{"formula": "rhombohedral RbLi4Ca2Sb3", "sg": "R-3m", "xc": "DFT (r2SCAN)", "calculated energy band gap [eV]": 1.57}
{"formula": "K2Sr2NCl3", "sg": "R-3m", "xc": "hybrid DFT (HSE06)", "calculated energy band gap [eV]": 2.47}
{"formula": "orthorhombic Li3SbS4", "sg": "Pmn2_1", "xc": "r²SCANh", "calculated energy band gap [eV]": 3.36}
{"formula": "LiBO2", "sg": "Pna21", "xc": "DD-r²SCANH", "calculated energy band gap [eV]": 12.29, "measured": "LiBO2 (P21/c): optical gap = 7.56 eV (vacuum-UV transmission cutoff)"}
{"formula": "Mg2Ga2S5", "sg": "P-3m1", "xc": "hybrid DFT (HSE06)", "calculated energy band gap [eV]": 2.29}
{"formula": "tetragonal Ta5Cu4Si4", "sg": "I4/m", "xc": "DFT (PBE)", "calculated energy band gap [eV]": 0.00}
{"formula": "CeRu4Sb12", "sg": "Im-3", "xc": "DFT (r2SCAN)", "calculated energy band gap [eV]": 0.00, "measured": "optical gap = 0.05 eV (charge hybridization gap, metallic conduction, low temperature, optical conductivity)"}
{"formula": "cubic RaV2H6", "sg": "Fd-3m", "xc": "DFT (r2SCAN)", "calculated energy band gap [eV]": 1.32}
{"formula": "orthorhombic SrPdS2", "sg": "Cmcm", "xc": "hybrid DFT (HSE06)", "calculated energy band gap [eV]": 1.32}
{"formula": "cubic LiSiB", "sg": "F-43m", "xc": "hybrid DFT (HSE06)", "calculated energy band gap [eV]": 1.56}
{"formula": "tetragonal Gd2O2Te", "sg": "I4/mmm", "xc": "hybrid DFT (HSE06)", "calculated energy band gap [eV]": 2.00}
{"formula": "triclinic NbBr5", "sg": "P-1", "xc": "r²SCAN+D4", "calculated energy band gap [eV]": 1.80, "measured": "NbBr5 (phase not stated): band gap = 2.0 eV"}
{"formula": "tetragonal HgMn3Te4", "sg": "I-42m", "xc": "hybrid DFT (HSE06)", "calculated energy band gap [eV]": 2.02}
{"formula": "rhombohedral Ca3Al6(BO3)8", "sg": "R3", "xc": "DFT (r2SCAN)", "calculated energy band gap [eV]": 5.49}
{"formula": "PI3", "sg": "P213", "xc": "HSE06+D3", "calculated energy band gap [eV]": 2.75}
{"formula": "Mg5TeO6(TeO3)2", "sg": "R3", "xc": "hybrid DFT (HSE06)", "calculated energy band gap [eV]": 4.86}
{"formula": "V6MoGe6", "sg": "P6/mmm", "xc": "DFT (r2SCAN)", "calculated energy band gap [eV]": 0.00}
{"formula": "trigonal BaPb2F6", "sg": "P3", "xc": "HSEsol", "calculated energy band gap [eV]": 5.06}
{"formula": "cubic AcAuSn", "sg": "F-43m", "xc": "hybrid DFT (HSE06)", "calculated energy band gap [eV]": 0.12}
{"formula": "tetragonal YbMgS2", "sg": "P4/mmm", "xc": "DFT (r2SCAN)", "calculated energy band gap [eV]": 0.00}
{"formula": "monoclinic Ca2Zn2TiN4", "sg": "C2/m", "xc": "hybrid DFT (HSE06)", "calculated energy band gap [eV]": 1.60}
{"formula": "CsWTc2As3", "sg": "P21/m", "xc": "hybrid DFT (HSE06)", "calculated energy band gap [eV]": 0.40}
{"formula": "PdF2", "sg": "Pbca", "xc": "hybrid DFT (HSE06)", "calculated energy band gap [eV]": 3.40}
{"formula": "orthorhombic Cs4Ag2Te3", "sg": "Cmcm", "xc": "hybrid DFT (HSE06)", "calculated energy band gap [eV]": 2.19}
{"formula": "RbCdBrCl2", "sg": "Imma", "xc": "hybrid DFT (HSE06)", "calculated energy band gap [eV]": 2.97}
{"formula": "TiIrP", "sg": "P63mc", "xc": "hybrid DFT (HSE06)", "calculated energy band gap [eV]": 0.00}
{"formula": "orthorhombic TlTaSe3", "sg": "C222_1", "xc": "hybrid DFT (HSE06)", "calculated energy band gap [eV]": 0.00}
{"formula": "tetragonal RbAuF4", "sg": "I4/mcm", "xc": "hybrid DFT (HSE06)", "calculated energy band gap [eV]": 4.72}
{"formula": "trigonal BeTiN2", "sg": "P3m1", "xc": "r²SCANh", "calculated energy band gap [eV]": 2.16}
{"formula": "orthorhombic La3Ru2Si3", "sg": "Cmcm", "xc": "DFT (r2SCAN)", "calculated energy band gap [eV]": 0.00}
{"formula": "tetragonal LiMnP", "sg": "P4/nmm", "xc": "HSE06+D3", "calculated energy band gap [eV]": 1.37}
{"formula": "triclinic NbTe2Br6", "sg": "P-1", "xc": "hybrid DFT (HSE06)", "calculated energy band gap [eV]": 1.10}